Computed values

r²SCANh predicts that Ba4Cu3Ge20 (Pm-3n) has a ΔH_f of -0.32 eV/atom.
r²SCAN+rVV10 gives rutile TiO2 (P42/mnm) a ΔH_f of -3.37 eV/atom. When it is measured, the formation enthalpy is -912 kJ/mol (rutile, 298 K).
revPBE predicts that sillenite-type Bi12TiO20 has a ΔH_f of -1.24 eV/atom.
MS2 predicts that B2 NiGa (Pm-3m) has a ΔH_f of -0.37 eV/atom. Experiment gives NiGa (Pm-3m) a formation enthalpy of -89.7 kJ/mol (give or take 0.02, by high-temperature direct synthesis calorimetry).
r²SCAN0 gives Pb3BiV3O12 (Cc) a ΔH_f of -2.09 eV/atom.
DFT (PBE) predicts that BaSm2Ti4O12 (Pm) has a ΔH_f of -3.20 eV/atom.
MS2 predicts that SrGe2 (P-3m1) has a ΔH_f of -0.49 eV/atom.
r²SCAN+D4 gives Tl3VS4 (I-43m) a ΔH_f of -0.74 eV/atom.
revPBE gives Sr-åkermanite (Sr2MgSi2O7) a ΔH_f of -2.84 eV/atom. In experiments on it, the formation enthalpy is -921.74 kcal/mol (298 K).
DFT (PBEsol) predicts that La3Si2 (P4/mbm) has a ΔH_f of -0.65 eV/atom.
PBE0 predicts that chalcopyrite CuAlTe2 has a ΔH_f of -0.53 eV/atom.
HSEsol predicts that MnB4 (P21/c) has a ΔH_f of -0.09 eV/atom.
r²SCAN+D3 predicts that empressite (AgTe) has a ΔH_f of -0.05 eV/atom.
OFR2 gives CsCl-type TlI a ΔH_f of -0.66 eV/atom. When TlI (Cmcm) is measured, the formation enthalpy is -29.6 kcal/mol (single crystal, 298 K).
r²SCAN0 gives LBO (LiB3O5) (Pna21) a ΔH_f of -2.64 eV/atom. In experiments on it, the formation enthalpy is -2335.9 kJ/mol (orthorhombic, 298 K).
HSE06 hybrid DFT gives dwornikite (NiSO4·H2O) a ΔH_f of -1.39 eV/atom.
r²SCAN+rVV10 gives NbAu2 (P6/mmm) a ΔH_f of -0.18 eV/atom.
DFT (PBEsol) gives C40 NbSi2 a ΔH_f of -0.66 eV/atom. Experimentally, it has a formation enthalpy of -32.1 kcal/mol, or -0.464 eV/atom (298 K).
revPBE predicts that BiCdO2Cl (P21/m) (remark: it relaxed far from the starting structure) has a ΔH_f of -1.11 eV/atom.
BLYP gives FeB-type TiSi (Pnma) a ΔH_f of -0.56 eV/atom. In experiments on it, the formation enthalpy is -39.2 kcal/mol (298 K).
r²SCAN+D4 predicts that CeNi2Al3 (P6/mmm) has a ΔH_f of -0.61 eV/atom.
DFT (PBEsol) predicts that CaBi2 (Cmcm) has a ΔH_f of -0.60 eV/atom.
AM05 predicts that RuIn3 (P42/mnm) has a ΔH_f of -0.14 eV/atom.
DFT (PBEsol) predicts that ThCr2Si2-type BaPd2As2 has a ΔH_f of -0.79 eV/atom.
HSE06 hybrid DFT gives rock-salt CaSe a ΔH_f of -2.21 eV/atom. Experiment gives it a formation enthalpy of -368.2 kJ/mol (single crystal, 298 K).
r2SCAN meta-GGA gives KPb2Cl5 (P21/c) (remark: it relaxed far from the starting structure) a ΔH_f of -1.62 eV/atom.
rev-vdW-DF2 gives Heusler Ni2MnSn a ΔH_f of -0.16 eV/atom. Measurements on Ni2MnSn (Fm-3m) find a formation enthalpy of -118.8 kJ/mol (298 K, direct reaction calorimetry).
r²SCAN-L gives B2 RuGa (Pm-3m) a ΔH_f of -0.27 eV/atom. Experimentally, RuGa (Pm-3m) has a formation enthalpy of -70.8 kJ/mol (give or take 0.024, by direct synthesis calorimetry).
PBE+D3 predicts that AlB2-type ScB2 (P6/mmm) has a ΔH_f of -0.92 eV/atom. Experimentally, it has a formation enthalpy of -63.3 kcal/mol (298 K).
BEEF-vdW predicts that BaAl4Se7 (Pc) has a ΔH_f of -1.12 eV/atom.
RPBE predicts that half-Heusler ErPdBi has a ΔH_f of -0.90 eV/atom.
OFR2 gives δ-NaAsSe2 a ΔH_f of -0.57 eV/atom.